| formula | symmetry | system | theory | remark | result | observed |
|---|---|---|---|---|---|---|
| AgAuCl$_4$ | C2/c | - | r²SCAN+D4 | - | static ε$_r$ 6.4 | - |
| Pd$_6$Au$_3$Pb | P2$_1$/m | - | r2SCAN meta-GGA | - | modulus of elasticity in shear 34 GPa; tensile modulus 95 GPa | - |
| Zr$_2$CN | R$\bar{3}$m | - | r²SCAN+rVV10 | - | mean atomic volume 12.5 Å^3/atom | - |
| scheelite-type CaMoO4 | I41/a | neutral O vacancy | r²SCAN+rVV10 with the RPA's correction | - | RPA-corrected E$_{vac}$ (most electronegative element) 5.18 eV | - |
| Sr$_{12}$Bi$_{12}$O$_{32}$(SO$_4$) | P1 | without spin polarization | r2SCAN meta-GGA | - | formation energy -1.98 eV/atom | - |
| CaZnSi$_2$As$_4$ | I$\bar{4}$ | - | r2SCAN meta-GGA | - | magnetic moment per atom 0.00 μB/atom | - |
| ordered Mg$_{0.2}$Zn$_{0.8}$O | I$\bar{4}$m2 | - | r²SCAN+rVV10 | - | density 5.19 g/cm³; energy above the convex hull of competing phases 38 meV per atom; cohesive energy 4.18 eV/atom | - |
| Sr$_2$RhTaO$_6$ | I4/m | (114) surface | r2SCAN meta-GGA | - | γ$_{surf}$ 1.66 J m-2 | - |
| Mg2Si5N8 | P21 | (121) surface | r2SCAN meta-GGA | - | γ$_{surf}$ 2.18 J m-2 | - |
| Pb5Ti5O14 | P1 | (10-2) surface | r²SCAN+U+rVV10 | may be polar | γ$_{surf}$ 1.13 J m-2 | - |
| KTl2CuO2 | Pnnm | - | optB88-vdW | - | magnetic moment per atom 0.00 μB/atom | - |
| AgInGeSe$_4$ | I$\bar{4}$ | - | r²SCAN+rVV10 | - | density 5.59 g/cm³; energy above the convex hull of competing phases -16 meV per atom; cohesive energy 3.39 eV/atom | - |
| Ba$_3$ZnON$_2$ | P4/mmm | - | r²SCAN+rVV10 | - | mean atomic volume 21.8 Å^3/atom | - |
| Nb2Se | P4/nmm | - | r²SCAN+rVV10 | - | mean atomic volume 19.0 Å^3/atom | Nb2Se (C2/m): volume = 18.51 Å³/atom (diffraction) |
| zincblende Ge$_{0.5}$Si$_{0.5}$ | F$\bar{4}$3m | - | r²SCANh | - | calculated direct gap E$_g$^dir 2.70 eV; density 3.95 g/cm³; energy above the convex hull of competing phases 11 meV per atom | - |
| CuAlTeSe | I212121 | - | HSE06 hybrid DFT | - | calculated direct gap E$_g$^dir 1.83 eV; bandgap calculated with spin–orbit coupling (SOC) 1.68 eV | - |
| Hf$_2$ZnAl$_3$ | R$\bar{3}$m | (02$\bar{2}$1) surface | r2SCAN meta-GGA | - | γ$_{surf}$ 1.92 J m-2 | - |
| B2 IrAl | Pm-3m | (110) surface | r²SCAN+rVV10 | - | γ$_{surf}$ 2.27 J m-2 | - |
| TlCu$_2$O$_2$ | Pbcm | - | r2SCAN meta-GGA | - | magnetic moment per atom 0.00 μB/atom | - |
| Ba7CaNb4V4O24 | Cm | - | r²SCAN+U | - | compression modulus 162 GPa | - |
| hexagonal perovskite Ba$_3$MgSb$_2$O$_9$ | - | - | HSE06 hybrid DFT | - | calculated direct gap E$_g$^dir 4.91 eV | - |
| Zr$_3$Ru$_4$In | R$\bar{3}$m | (10$\bar{1}$0) surface | r2SCAN meta-GGA | - | E$_{vac}$ − E$_F$ 3.75 eV | - |
| ZnHfN2 | P3m1 | interstitial Cl | the study of a defect (r²SCAN, against HSE06's band edges) | - | ΔE$_f$ of the defect at midgap under optimal growth conditions for its formation 5.86 eV; interstitial incorporation energy of chlorine from its elemental phase, with the Fermi level at the centre of the band gap 3.68 eV | - |
| Ag$_2$CdSiSeS$_3$ | Cm | - | r2SCAN meta-GGA | - | compression modulus 59 GPa | - |
| In$_7$Te$_{10}$ | R32 | In-site Li (Li$_{\mathrm{In}}$) | r²SCAN+rVV10, against HSE06's band edges | - | energy of the defect's acceptor level (E$_{VBM}$ = 0) 0.93 eV; depth of the defect's deepest level from the nearer band edge 0.79 eV | - |
| SrGa$_2$Se$_4$ | Cccm | - | r²SCAN+rVV10 | - | magnetic moment per atom 0.00 μB/atom | - |
| ThGe$_2$ | Cmmm | - | DFT (PBEsol) | - | magnetic moment per atom 0.00 μB/atom | - |
| Al$_2$CS | I$\bar{4}$2d | - | r2SCAN meta-GGA | - | formation energy -0.72 eV/atom | - |
| Co4AlSi3 | R3 | - | r2SCAN meta-GGA | - | modulus of elasticity in shear 130 GPa; tensile modulus 325 GPa | - |
| Ta$_{13}$W$_3$ | Pm$\bar{3}$m | - | r2SCAN meta-GGA | - | mean atomic volume 17.6 Å^3/atom | - |
| Li$_2$SrSiS$_4$ | I$\bar{4}$2m | - | r2SCAN meta-GGA | - | formation energy -1.58 eV/atom | - |
| CoAl2O4 | Fd-3m | - | r²SCAN+U | - | modulus of elasticity in shear 100 GPa; tensile modulus 260 GPa | Young's modulus = 285 GPa (ceramic, 298 K, extrapolated to zero porosity) |